{"compound": "BaHHgSb", "space_group": "P3m1", "method": "r2SCAN+rVV10", "Hg NQCC (absolute value) [MHz]": 61.8, "highest NQR transition frequency for Hg [MHz]": 30.9}
{"compound": "K3LiAuO4", "space_group": "C2/c", "system": "197Au Mössbauer spectrum", "method": "DFT-r2SCAN", "QS(Au) [mm/s]": 4.37, "Vzz(Au) [×10²¹ V/m²]": 41.0, "quadrupole asymmetry parameter for gold": 0.18}
{"compound": "FO10Rb2ScSi4", "space_group": "I4/m", "system": "at 300 K", "method": "DFT-r2SCAN", "phonon thermal conductivity along the a axis [W/m·K]": 1.9, "κL along b [W/m·K]": 1.9, "lattice thermal conductivity along the c axis [W/m·K]": 2.2}
{"compound": "SrPtZnGe2", "space_group": "I-4m2", "method": "DFT-r2SCAN", "Vzz(Pt) [×10²¹ V/m²]": -2.09, "quadrupole asymmetry parameter for platinum": 0.00}
{"compound": "AgBaFS", "space_group": "P4/nmm", "method": "DFT-r2SCAN", "m_pol (holes) [m_e]": 4.3}
{"compound": "Ba4CaAg", "space_group": "P4/mmm", "method": "DFT-r2SCAN", "ωp [eV]": 1.90, "Fermi-surface rms average of vF [×10⁵ m/s]": 3.56, "figure of merit ρ0λ [×10⁻¹⁶ Ω m²]": 50.1, "lowest free-carrier plasma energy [eV]": 0.99, "maximum plasma energy ħω_p [eV]": 2.22, "figure of merit ρλ along the optimal transport axis [×10⁻¹⁶ Ω m²]": 36.4}
{"compound": "As4BiLa6", "space_group": "Cmcm", "method": "r2SCAN+rVV10", "La–As nearest-neighbor distance [Å]": 2.95, "La–Bi nearest-neighbor distance [Å]": 3.28}
{"compound": "InPdPtY", "space_group": "P-6m2", "method": "DFT-r2SCAN", "Vzz(Pt) [×10²¹ V/m²]": -7.56, "quadrupole asymmetry parameter for platinum": 0.00}
{"compound": "Hf7ZrO16", "space_group": "P-1", "system": "Fe on Hf's site, site 2i at 0.33 0.59 0.47, in the growth that favours it most", "method": "r2SCAN with HSE06 band edges", "remark": "further charges may be stable", "charge-state +1 formation energy (EF at the VB maximum) [eV]": 0.82, "charge-state 0 formation energy (EF at the VB maximum) [eV]": 1.98, "charge-state -1 formation energy (EF at the VB maximum) [eV]": 3.25, "charge-state -2 formation energy (EF at the VB maximum) [eV]": 7.04}
{"compound": "Br4Cs2Eu", "space_group": "I4/mmm", "method": "r2SCAN+U", "paramagnetic Curie–Weiss temperature [K]": -6.5}
{"compound": "Li4Ba3Sn8", "space_group": "C2/m", "method": "r2SCAN + SOC", "remark": "The undoped crystal's own electrons and holes change the coefficient by 10 μV/K or more up to 10²⁰ per cm³ at 300 K, up to 10²¹ at 600 K and up to 10²¹ at 900 K, and the second set's often at heavier doping and lower temperature too. Those values, of which some even have their sign reversed, hang on the overlap, and on giving electrons and holes the same relaxation time. r2SCAN can close a real gap. HSE06 gives these bands no gap", "S (undoped, τ ∝ 1/DOS, 300 K) [uV/K]": -6, "S (undoped, τ ∝ 1/DOS, 600 K) [uV/K]": -14, "S (undoped, τ ∝ 1/DOS, 900 K) [uV/K]": -20}
{"compound": "CrGe2Ti2", "space_group": "P4/mbm", "method": "r2SCAN + SOC", "magnetocrystalline anisotropy constant [MJ/m³]": 0.21, "E_MCA [meV per magnetic atom]": 0.10}
{"compound": "Ca2Au2Pb", "space_group": "P4/mbm", "method": "DFT-r2SCAN", "Au NQCC (absolute value) [MHz]": 314, "highest NQR transition frequency for Au [MHz]": 159}
{"compound": "In5Sn3", "space_group": "P4/mmm", "method": "DFT-r2SCAN", "ΔE_hull [meV atom⁻¹]": 98}
{"compound": "F6O2Rh", "space_group": "P-1", "method": "r2SCAN+rVV10", "Rh 4d PDOS at EF (states/eV/Rh atom)": 0.87, "O 2p PDOS at EF (states/eV/O atom)": 0.37, "F 2p PDOS at EF (states/eV/F atom)": 0.14}
{"compound": "Br7Ga2Hg2", "space_group": "Cm", "method": "r2SCAN+rVV10", "Vzz(Hg) [×10²¹ V/m²]": -14.8, "quadrupole asymmetry parameter for mercury": 0.07, "Hg NQCC (absolute value) [MHz]": 139, "highest NQR transition frequency for Hg [MHz]": 69.5}
{"compound": "alpha-La2O9W2", "system": "vanadium at the W position, site 2i at 0.34 0.35 0.8, in the growth that favours it most", "method": "r2SCAN with HSE06 band edges", "charge-state +1 formation energy (EF at the VB maximum) [eV]": 0.18}
{"compound": "Cs2Np2O7Rb", "space_group": "P21", "method": "DFT-r2SCAN", "formation enthalpy [eV atom⁻¹]": -2.80}
{"compound": "amorphous Sc0.7Mg0.3O1.35 on GaN", "method": "DFT-r2SCAN", "remark": "a learned potential made the glass", "density ρ of the insulating film [g cm⁻³]": 3.499, "insulator's high-frequency relative permittivity ε∞": 3.841}
{"compound": "ordered inverse spinel zinc orthostannate", "space_group": "P4122", "system": "Sb(Sn) center, in the growth that favours it most", "method": "r2SCAN with HSE06 band edges", "remark": "further charges may be stable", "midgap formation energy [eV]": -1.13}
{"compound": "MnNiSi2Y", "space_group": "I-4m2", "method": "r2SCAN + SOC", "orbital magnetic moment of manganese with spins along c [μ_B]": 0.014, "orbital magnetic moment of manganese with spins along the a axis [μ_B]": 0.017}
{"compound": "zinc oxide", "space_group": "P63mc", "system": "In(Zn) center, site 2b at 1/3 2/3 0.17, in the growth that favours it most", "method": "r2SCAN with HSE06 band edges", "remark": "further charges may be stable", "midgap formation energy [eV]": -0.73}
{"compound": "CaN2Zn2", "space_group": "P-3m1", "system": "on the r2SCAN structure", "experiment": "band gap 1.98 eV (trigonal, isostructural to CaMg2N2, ceramic, 10 K, photoluminescence)", "method": "G0W0 from PBE", "computed lowest direct bandgap [eV]": 1.90}
{"compound": "CoScZn", "space_group": "P-62m", "method": "r2SCAN + SOC", "orbital magnetic moment of scandium with spins along the a axis [μ_B]": -0.005}
{"compound": "AuZn3", "space_group": "P63/mmc", "system": "197Au Mössbauer parameters", "method": "DFT-r2SCAN", "QS(Au) [mm/s]": -0.18}
{"compound": "Ba2OSb2Zn2", "space_group": "P63/mmc", "method": "r2SCAN + SOC", "remark": "The undoped crystal's own electrons and holes change the coefficient by 10 μV/K or more up to 10¹⁹ per cm³ at 900 K, and the second set's often at heavier doping and lower temperature too. Those values hang on the gap, and on giving electrons and holes the same relaxation time. r2SCAN usually makes a gap too narrow. HSE06 gives these bands a gap of 0.85 eV", "S_undoped(300 K) [uV/K]": 152}
{"compound": "BaH2O10V2Zn3", "space_group": "R-3m", "system": "Si(V) center, in the growth that favours it most", "method": "r2SCAN with HSE06 band edges", "remark": "By its imaginary polar vibration the perfect crystal would distort at 0 K, and these numbers are for the undistorted form", "midgap formation energy [eV]": 0.74}
{"compound": "O6PbTi2", "space_group": "C2/m", "system": "Nb(Ti) center, in equilibrium with the phases into which the crystal would decompose", "method": "r2SCAN with HSE06 band edges", "remark": "further charges may be stable", "midgap formation energy [eV]": -0.63}
{"compound": "Cs2Se4Sn2Sr", "space_group": "C2/m", "method": "r2SCAN+rVV10 shifted to the HSE06 gap", "α_dir(589 nm) [per μm]": 11}
{"compound": "foordite tin niobate", "system": "conduction electrons", "method": "HSE06 + SOC", "peak relaxation-time-normalized power factor at 900 K [×10¹⁰ W/(m K² s)]": 28}
{"compound": "BaCu2O5Y", "space_group": "P4/mmm", "method": "DFT-r2SCAN", "Néel point [K]": 214, "molecular-field ordering temperature [K]": 413, "total magnon bandwidth W_mag [meV]": 381, "spin-wave velocity vsw (maximum) [km/s]": 55, "minimum spin-wave velocity [km/s]": 37}
{"compound": "Zn2P2S7", "space_group": "C2", "method": "DFT-r2SCAN", "root-mean-square displacement of sulfur atoms along a at 298 K [Å]": 0.113, "S rms displacement from equilibrium along b, ⟨u_b²⟩^(1/2), at 298 K [Å]": 0.111, "S c-axis RMS displacement at 298 K [Å]": 0.109}